Benchmark for NiAs (Cmc21)

### Volume
| source | value | notes |
|---|---|---|
| PBEsol | 13.86 Å³/atom | calculated |
| PBE | 14.52 Å³/atom | calculated |
| lab | 14.27 Å³/atom | diffraction |